LuVIn in #42
functional: PBEsol
density of states within about 0.4 eV of the Fermi level: 0.703 states/eV per atom
largest spin moment on one atom: 2.083 μB

NiAs-type PtSb in #194
functional: PBE
density of states within about 0.2 eV of the Fermi level: 0.486 states/eV per atom
mean Fermi velocity: 7.445 10⁵ m/s

BaMg2Bi2 in P-3m1
functional: LAK
volume: 36.2 Å³ per atom
measured: volume = 33.63 Å³/atom (diffraction)

tetragonal InTe in #140, shear strain of +2.25% between the [001] and [100] directions
functional: PBEsol
energy relative to the unstrained cell: 0.898 meV/atom
shear stress: 0.418 GPa

TaV$_2$MoO$_6$ in #146, uniaxial strain ∥ [0001]: -1%
functional: PBEsol
net moment: 0.32 μB per atom

TaSi$_5$C$_6$ in #156, -0.8% (11-20) biaxial strain
functional: PET-OMat-S (machine-learned potential)
volume: 11.0 Å³ per atom

ordered Zr$_{0.5}$Ti$_{0.5}$SnS$_4$, free-standing 2D crystal, +1.5% in-plane biaxial strain
functional: HSEsol
electron affinity: 5.66 eV

zinc-blende CdSe in F-43m, -0.75% biaxial strain in the (111) plane
functional: PBE
computed band gap: 0.59 eV
measured: unstrained CdSe (sphalerite, F-43m): band gap = 1.7 eV (300 K, direct)

TiVO$_4$ in #65, uniaxial strain ∥ [001]: -0.5%
functional: PBE
density of states within about 0.2 eV of the Fermi level: 0.449 states/eV per atom
spin polarisation near the Fermi level: 99.77 %
largest spin moment on one atom: 1.084 μB

LuAlSe$_3$ in #12
functional: PBE0@PBE
computed band gap: 2.73 eV

AgBiO$_2$ in #166
functional: MACE-MPA-0 (machine-learned potential)
energy of formation: -0.91 eV per atom

In$_5$AlP$_6$ in #115, at 1.5 GPa
functional: PBEsol
change in volume: -2.027 %

CsLiCoF$_4$ in #123
functional: rVV10
remark: not the ground state
density of states within about 0.2 eV of the Fermi level: 0.646 states/eV per atom
spin polarisation near the Fermi level: -100 %
largest spin moment on one atom: 2.506 μB

CsPbClI2 in Pmmm, at 1 GPa
functional: PBE
hole mass (harmonic mean over directions): 0.493 m_e

Pt$_3$Zn$_3$Sn$_2$ in #25, -1% (010) biaxial strain
functional: PBE
computed band gap: 0.00 eV

HfSnO$_4$ in #18
functional: r2SCAN
remark: doubtful
hole mass (harmonic mean over directions): 2.381 m_e